Computed values

Ti3VO6 (space group R3) / PBEsol / max. atomic spin moment m_s: 1.284 μB
Co3Fe (space group Pm-3m) / SevenNet-0 (machine-learned potential) / volume per atom: 11 A^3/atom
BiPF10 (space group P-1), +3% (010) biaxial strain, out-of-plane dimension fixed / HSE06@PBE / computed direct band gap: 3.895 eV
Zn2As3I (space group C2/c) / PET-MAD-S 1.6 (machine-learned potential) (remark: without LO-TO splitting) / ω_max(Γ): 258 cm-1
pyrochlore Cd2Ta2O7, +1.5% biaxial strain parallel to (110) / PBEsol / volume per atom: 13 A^3/atom; vs experiment: unstrained Cd2Ta2O7 (Fd-3m): volume = 12.71 Å³/atom (diffraction)
Ga3AlSbPAs2 (space group Pm), -0.75% biaxial strain in the (001) plane / PBE0@PBE / computed direct band gap: 1.893 eV
SnPb3S4 (space group Cmmm), under 2 GPa pressure / CHGNet 0.3.0 (machine-learned potential) / volume per atom: 25 A^3/atom
Si2CGe (space group Cm), +2.4% (010) biaxial strain, out-of-plane dimension fixed / PBEsol / electronic density of states near the Fermi level (within about 0.4 eV): 0.209 states/eV per atom / direction-averaged in-plane stress σ_ip (positive for tension): 6.354 GPa
Hf2WMo3N6 (space group P3m1) / r2SCAN / volume per atom: 11 A^3/atom
1T-SnSe2 (space group P-3m1), at 2 GPa / PBE0 / computed electronic band gap: 1.3 eV; vs experiment: SnSe2 (1T layered hexagonal (trigonal), P-3m1) at ambient pressure: band gap = 1.0 eV (optical absorption)
ordered Hf0.6Zr0.4O2 (space group I4/mmm) / rSCAN / volume per atom: 11 A^3/atom
Pb6SnS7 (space group R-3) / PBE (remark: doubtful) / harmonic mean of the directional hole effective masses: 0.137 m_0
tetragonal PbVO3 / PBEsol (remark: without LO-TO splitting) / ω_max(Γ): 823 cm-1; vs experiment: highest zone-centre phonon = 874 cm⁻¹ (single crystal, polarized Raman at room temperature)
LaLuO3 (space group P3m1), under 16 GPa pressure / PBEsol / volume per atom: 13 A^3/atom
ordered Sr0.5Ba0.5F2 (space group P4/mmm) / GW (G0W0@PBE) / computed electronic band gap: 9.6 eV
Bi2Sb2S3Te3 (space group R3m), +1% biaxial strain parallel to (001) / r²SCAN+D3(BJ) / electron effective mass: 0.53 m_0
L21 Ni2MnGa, +0.5% biaxial strain parallel to (001) / PBE / magnetic moment per atom: 1.0 μB per atom; vs experiment: unstrained Ni2MnGa (L21, Fm-3m): saturation moment per atom = 1.04 μB (spontaneous magnetisation at 4.2 or 5 K)
MoO3, ultrathin sheet, -1.6% in-plane biaxial strain / revPBE / VBM depth below vacuum: 8.3 eV
SrSn2As2 (space group R-3m) / PBEsol / unit cell dimension a: 4.219 Å / c-axis lattice parameter: 26.39 Å / density ρ: 5.814 g/cm^3 / avg. NN distance r_NN: 2.853 Å / shortest Sn–neighbor distance in the first coordination shell: 2.787 Å / maximum first-shell bond length around tin: 2.787 Å; vs experiment: a = 4.201, c = 26.715 Å (295 K, powder X-ray diffraction)
CaPbSn2O6 (space group Pmm2) / MACE-MPA-0 (machine-learned potential) / ΔH_f: -1.9 eV per atom
Pt2IrIn (space group P4/mmm) / PBEsol / lowest zone-centre optic mode frequency (negative when imaginary): 100.6 cm-1
antiperovskite Ca3AuN / PBEsol / electronic density of states near the Fermi level (within about 0.2 eV): 0.511 states/eV per atom / G_VRH: 33.54 GPa / E_VRH: 84.76 GPa / C11: 120.2 GPa / C12: 29.53 GPa / C44: 27.36 GPa
Mo4MnFeB4 (space group P4/m), +3% biaxial strain in the (001) plane / PBEsol / electronic density of states near the Fermi level (within about 0.2 eV): 0.508 states/eV per atom / spin polarization ratio near the Fermi energy: -17.44 % / max. atomic spin moment m_s: 1.990 μB / strain energy per atom: 28.12 meV per atom / direction-averaged in-plane stress σ_ip (positive for tension): 14.20 GPa
In2AlP2As (space group P3m1), on the lattice of In2GaP2As / PBEsol / C33: 130.7 GPa / C44: 28.55 GPa / Poisson's ratio (Hill): 0.290 / longitudinal wave velocity of the polycrystalline aggregate: 5.031 km/s / transverse wave speed c_T in a polycrystalline solid: 2.734 km/s / Θ_D (elastic): 312.6 K